DFT results

Within HSE06@PBE, a free-standing 2D crystal of GaTe (in the GaSe lattice) is found to have an electron affinity of 3.3 eV. TiMoN2 in P-6 was studied in r²SCAN (remark: doubtful: it includes the strain energy of another functional's geometry), where its formation energy equals -1.3 eV per atom. TiSnS2Se2 in Pm was studied in LDA (remark: doubtful: it includes the strain energy of another functional's geometry), where its formation energy equals -0.8 eV per atom. Ni2In3 in P-3m1 (-2% biaxial strain in the (0001) plane) was studied in PET-OMat-S (machine-learned potential), where its volume equals 18 Å³ per atom. Measurements on unstrained Ni2In3 (P-3m1) find a volume of 17.65 Å³/atom (diffraction). Within WC, Pb2ZrTiO6 in Pmm2 (+1.6% (001) biaxial strain, out-of-plane dimension fixed) (remark: doubtful) is found to have a mean electron effective mass of 1.02 electron masses. Within PBEsol, Zn4GeSiO8 in I-4 is found to have an elastic constant C33 of 166.6 GPa, an elastic constant C44 of 61.58 GPa, a Poisson's ratio (Hill average) of 0.358, a longitudinal speed of sound in a polycrystal of 6.093 km/s, a transverse speed of sound in a polycrystal of 2.868 km/s and an elastic Debye temperature of 423.7 K. WMoTeSe3 in P1 was studied in LDA, where its hole mass (harmonic mean over directions) equals 1.084 m_e. Within WC, MoVS4 in P-6m2 (remark: doubtful: it includes the strain energy of another functional's geometry) is found to have a formation energy of -1.1 eV per atom. pyrite-type RuS2 in Pa-3 (+0.75% isotropic strain within the (001) plane) was studied in PBEsol, where its volume equals 15 Å³ per atom. When unstrained RuS2 (Pa-3) is measured, the volume is 14.72 Å³/atom (diffraction). Within PBE, ordered W0.5Mo0.5 in Cmmm is found to have a formation energy of 0.0 eV per atom. ZnSiO3 in R32 was studied in PBE, where its mean electron effective mass equals 0.32 electron masses. Al3P2As in I-4m2 was studied in r²SCAN, where its formation energy equals -0.7 eV per atom.